1. ordered AlP$_{0.2}$As$_{0.8}$ in I$\bar{4}$m2: DFT-PBEsol volume per atom 22 Å3/atom
2. CsCl-type NiSi: DFT-PBEsol volume per atom 11 Å3/atom; vs expt.: NiSi (Pnma): volume = 12.15 Å³/atom (diffraction)
3. hexagonal GeSb4Te7 in P-3m1: rVV10 volume per atom 33 Å3/atom
4. TiNbSiGe in Pmm2, (001) plane strained biaxially by +2%: DFT-r2SCAN volume per atom 16 Å3/atom
5. MgInAlO$_4$ in R3m, under 6 GPa pressure: r2SCAN+D3(BJ) volume per atom 11 Å3/atom
6. Mn$_2$Sb$_2$O$_5$ in P$\bar{3}$m1, under 4.5 GPa pressure: rev-vdW-DF2 volume per atom 13 Å3/atom
7. beta-MoGe2 in I4/mmm, +0.5% biaxial strain in the (001) plane: DFT-PBE volume per atom 16 Å3/atom; vs expt.: unstrained MoGe2 (Pnma): volume = 15.65 Å³/atom (diffraction)
8. CuSbS$_2$ in P3m1: DFT-PBEsol volume per atom 21 Å3/atom; vs expt.: CuSbS2 (Pnma): volume = 20.70 Å³/atom (diffraction)
9. vacancy-ordered double perovskite Cs$_2$SnI$_6$: DFT-r2SCAN volume per atom 46 Å3/atom; vs expt.: volume = 43.67 Å³/atom (293 K, diffraction)
10. Cd$_5$ZnO$_6$ in Amm2: DFT-r2SCAN volume per atom 15 Å3/atom
11. ScCu$_2$InO$_4$ in P$\bar{3}$m1, (0001) plane strained biaxially by +2%: DFT-r2SCAN volume per atom 14 Å3/atom
12. spinel HgCr$_2$S$_4$, uniaxial strain ε = -2% along [110]: DFT-PBEsol volume per atom 19 Å3/atom
13. HfMn3Fe3SiGe5 in P2: MACE-MPA-0 (machine-learned potential) volume per atom 14 Å3/atom
14. HfMn$_3$Fe$_3$Ge$_6$ in P2: PET-OMat-S (machine-learned potential) volume per atom 14 Å3/atom
15. PtNiSi$_2$ in Pmc2$_1$, (010) plane strained biaxially by -2%: DFT (LDA) volume per atom 13 Å3/atom
16. TaNbMo$_3$ in Cm, uniaxial strain ε = -2% along [010]: DFT-PBEsol volume per atom 16 Å3/atom
17. CdZnS2 in P3m1, +2.4% biaxial strain in the (0001) plane: PET-OMat-S+D3(BJ) (machine-learned potential) volume per atom 23 Å3/atom
18. TmHg in Pm$\bar{3}$m: DFT-r2SCAN volume per atom 25 Å3/atom; vs expt.: volume = 23.96 Å³/atom (diffraction)
19. Ga$_5$Al$_2$P$_2$As$_5$ in R3m, uniaxial strain ε = +1.5% along [1$\bar{1}$00]: DFT-PBE volume per atom 23 Å3/atom
20. cubic AlF$_3$, (001) plane strained biaxially by -1%: DFT (LDA) volume per atom 11 Å3/atom; vs expt.: unstrained AlF3 (R-3c): volume = 10.90 Å³/atom (diffraction)
21. WTi$_2$ in I4/mmm, (001) plane strained biaxially by -0.75%: EAM (force field) (remark: doubtful: it relaxed to a cell whose proportions differ from the given one's by over 8%) volume per atom 17 Å3/atom
22. SnSeTe in P3m1: PBE+D3(BJ) volume per atom 27 Å3/atom
23. TiSi$_2$C$_3$ in P3m1: DFT (LDA) volume per atom 11 Å3/atom
24. zinc-blende CdO, (110) plane strained biaxially by -2%: DFT (LDA) volume per atom 16 Å3/atom; vs expt.: unstrained CdO (Fm-3m): volume = 12.94 Å³/atom (diffraction)
25. HgSiSb2 in P4/mmm: DFT-PBEsol volume per atom 23 Å3/atom
26. ordered Ta$_{0.5}$Nb$_{0.5}$N in P3m1: DFT (LDA) volume per atom 13 Å3/atom
27. Cd2STe in P-4m2: Stillinger-Weber (force field) volume per atom 29 Å3/atom
28. In4SbAlAs5P in Cm: DFT-PBE volume per atom 29 Å3/atom
29. Cd$_2$Zn$_3$S$_3$Se$_2$ in R3m: Stillinger-Weber (force field) volume per atom 23 Å3/atom
30. L12 MnNi3 in Pm-3m, +0.5% biaxial strain in the (111) plane: MEAM (force field) volume per atom 11 Å3/atom; vs expt.: unstrained MnNi3 (Pm-3m): volume = 11.60 Å³/atom (diffraction)
31. Li$_2$PdH$_4$ in I4/mmm, (001) plane strained biaxially by +1.5%: MACE-MPA-0 (machine-learned potential) volume per atom 10 Å3/atom
32. CrB-type VB, (001) plane strained biaxially by +0.75%: PET-OMat-S (machine-learned potential) volume per atom 9 Å3/atom; vs expt.: unstrained VB (Cmcm): volume = 9.43 Å³/atom (diffraction)